First-principles data

Ba₃Nb₄O₁₂ (Im3̄m), (4 1 1) slab
functional: r²SCAN+rVV10
surface energy: 1.33 J/m²

Y2MoO6 (C2/c), interstitial Ag
functional: the study of a defect in HSE06 (with r²SCAN's lattice and size correction)
defect's donor level by HSE06, below the conduction-band bottom: 0.96 eV
defect's deepest level by HSE06, from the nearer band edge: 0.96 eV

cinnabar HgTe
functional: QSGW with the vertex
band gap by QSGW with the vertex: 0.95 eV
least direct gap by QSGW with the vertex: 1.20 eV
expt.: HgTe (phase not stated): band gap 0.0 eV (zero-gap material); HgTe (zincblende, F-43m): band gap 0.0 eV (298 K, zero-gap, direct)

SnPOF₇ (Pbca), (0 0 1) slab
functional: r²SCAN+rVV10
surface energy: 0.10 J/m²

Y₂Si₂O₇ (P2₁/m), (0 1 1) slab
functional: r2SCAN
surface energy: 1.17 J/m²

Sc6Cu2O (C2/m)
functional: r2SCAN
remark: the magnetic order is undecided
largest atomic moment: 0.17 μB
magnetisation: 0.08 T
size of the spin polarisation at Fermi level: 11 %

VFe (Pm-3m)
functional: r2SCAN
bulk modulus: 112 GPa
expt.: bulk modulus 176 GPa (ultrasonic pulse-echo)

Sr₃FeTiO₇ (I4mm)
functional: HSE06
calculated band gap: 0.00 eV

Fe₄Co (I4/mmm), (1 1 0) slab
functional: r2SCAN
remark: on (110), next to Fe
barrier to splitting adsorbed H2 in r2SCAN: 0.00 eV
energy of H2's fragments side by side in r2SCAN: -1.51 eV
transition-state energy for splitting H2 in r2SCAN: -0.35 eV

ScHf₄N₄ (I4/m), isolated W impurity
functional: r2SCAN
heat of solution of W: 1.67 eV
heat of solution of W at saturation: 1.74 eV
change of volume by one atom of W: -5.4 Å³

SnGeO₄ (Cmmm)
functional: r2SCAN
bulk modulus: 230 GPa

Sc₄HfN₅ (Immm), (0 1 0) slab
functional: RPBE
adsorption energy of whole N2 in RPBE: -0.09 eV

Nb₅Rh₃ (P6₃/mcm)
functional: r2SCAN
volume: 16.9 Å³ per atom

Mg₂InN (P6₃/mmc)
functional: HSE06
volume: 17.1 Å³ per atom

Sc₂(CN₂)₃ (R3̄c)
functional: r2SCAN
bulk modulus: 88 GPa

HoNiGa2 (Cmcm), (010) surface, no spin
functional: r2SCAN
surface energy: 1.34 J/m²